Task: estimate the PET-OMat-S (machine-learned potential) result for CuPt-ordered In₂AsSb (R3m).
Answer: volume 33 Å³ per atom

In the lab, FePt (P4/mmm) shows a volume of 13.80 Å³/atom (diffraction).
Q: What does PBEsol give for FePt (Pm-3m) (remark: not the ground state)?
A: The volume is 14 Å³ per atom.